Computed values

Formula	Space group	Case	Functional	Remark	Result	experiment
tetragonal CdAs2	I4_122	ε_biax = +3% in the (001) plane, all other strains zero	GGA-PBEsol	without LO-TO splitting	highest zone-center phonon 245 cm⁻¹	-
tetragonal ZnCu2SnO4	P4mm	under 1.5 GPa pressure	rev-vdW-DF2	-	volume 13 Å³ per atom	-
Li2HgPb	P63/mmc	-	GGA-PBEsol	-	formation energy -0.2 eV per atom	-
hexagonal CoZn	P-6m2	-	CHGNet 0.3.0 (machine-learned potential)	-	volume 12 Å³ per atom	-
BiSb5Se9	-	sheet, uniaxial strain of +0.8% in the sheet plane, transverse to the shortest primitive vector	LAK	-	electron effective mass 0.15 electron masses	-
cubic Al4PAs3	P-43m	[001] axis strained by +2%, remaining dimensions unchanged	GFN1-xTB (tight binding)	-	energy relative to the unstrained cell 2.498 meV/atom; uniaxial stress, positive in tension 1.841 GPa	-
monoclinic Nb3Si4C5Ge2	Cm	-	MACE-MPA-0 (machine-learned potential)	without LO-TO splitting	highest zone-center phonon 687 cm⁻¹	-
rhombohedral AgAl	R-3m	-	GGA-PBEsol	-	density of states within about 0.2 eV of the Fermi level 0.345 states/eV per atom	-
cubic Ca	Fm-3m	under 8 GPa pressure	GGA-PBE	-	elastic constant C44 23.86 GPa	-
rhombohedral Cd2SeTe	R3m	-	LDA	-	shear modulus (Hill average) 15.42 GPa; Young's modulus (Hill average) 41.92 GPa; Poisson's ratio (Hill average) 0.359; longitudinal speed of sound in a polycrystal 3.457 km/s; transverse speed of sound in a polycrystal 1.620 km/s; elastic Debye temperature 173.8 K	-
cubic Hf4Co7Ge6	Im-3m	-	GGA-PBE	-	density 10.74 g/cm³; mean distance to the nearest neighbour 2.513 Å; lattice constant a 7.847 Å; mean distance from the Hf site to its 12 nearest neighbours 2.800 Å	-
beta-quartz GeO2	P6_222	-	revPBE	-	computed band gap 2.6 eV	GeO2 (rutile, P42/mnm): optical gap = 5.35 eV (direct-allowed transition)
Cs2CdPbBr6	P4/mmm	+1.5% biaxial strain in the (100) plane	LDA	-	energy relative to the unstrained cell 3.546 meV/atom; mean in-plane stress, positive in tension 1.025 GPa	-
grattarolaite (Fe3PO7)	R3m	-0.75% biaxial strain in the (0001) plane	HSEsol	not the ground state	largest spin moment on one atom 3.945 μB	unstrained Fe3PO7 (rhombohedral, R3m): ordered moment = 4.14 μB (for Fe, neutron powder diffraction)
SnTiO3	Imma	-	GGA-PBE	-	bulk modulus 154 GPa	SnTiO3 (R-3): bulk modulus = 23 GPa (synchrotron powder diffraction in a diamond anvil cell to 19 GPa)
tetragonal LuYSc2O6	P4/mmm	-	r²SCAN	-	computed band gap 3.0 eV	-
trigonal Ta3NbN4	P3m1	-	MACE-MPA-0 (machine-learned potential)	-	bulk modulus 227 GPa	-
monoclinic Hf2NbGeO8	C2/m	-	LDA	doubtful	density of states within about 0.4 eV of the Fermi level 0.172 states/eV per atom	-
GeSi3O8	Cmmm	-1.6% biaxial strain in the (001) plane	GGA-PBEsol	-	static dielectric constant 11	-
orthorhombic Ba2SnTiO6	Pmm2	-	GW (G0W0 from PBE)	-	computed smallest direct gap 3.642 eV	-
hexagonal TiSiO4	P-6m2	-0.5% axial strain in the [11-20] direction	GLLB-SC	-	computed smallest direct gap 6.328 eV	-
hexagonal K3Cl2I	P-6m2	-	GGA-PBEsol	-	hole mass (harmonic mean over directions) 0.966 m_e	-
trigonal InGaS2	P-3m1	(0001) biaxial strain, ε = +1.5%	PBE+D3(BJ)	doubtful	static dielectric constant 10	-
trigonal Cd2HgS2Se	P3m1	-	LDA	without LO-TO splitting	highest zone-center phonon 294 cm⁻¹	-
orthorhombic Sr2HfTiO6	Amm2	(001) biaxial strain, ε = -0.8%	MACE-MPA-0+D3(BJ) (machine-learned potential)	-	volume 13 Å³ per atom	-
rhombohedral In2TeSe	R3m	-	r2SCAN+D3(BJ)	-	formation energy -0.5 eV per atom	-
tetragonal HgZnAl6	P4/mmm	-	PET-OMat-S (machine-learned potential)	without LO-TO splitting	highest zone-center phonon 265 cm⁻¹	-
orthorhombic Al4PN2Sb	Pmm2	-	GGA-PBE	doubtful: it includes the strain energy of another functional's geometry	formation energy -0.5 eV per atom	-
TaNbS5	Imma	-	r²SCAN	doubtful: the average over energy may be far from the value at the Fermi level itself, and can even change the other way	density of states within about 0.4 eV of the Fermi level 0.377 states/eV per atom	-
orthorhombic HfZrPdPtSi2	Pmc2_1	(010) biaxial strain, ε = +1.6%	GGA-PBEsol	-	volume 16 Å³ per atom	-
rhombohedral HfSn3S8	R-3m	-	r²SCAN	without LO-TO splitting	highest zone-center phonon 337 cm⁻¹	-
PbS	Fm-3m	on the lattice of BaS	GGA-PBEsol	-	electron effective mass 0.19 electron masses	unstrained PbS (halite, Fm-3m): electron mass = 0.16 m_e (density-of-states)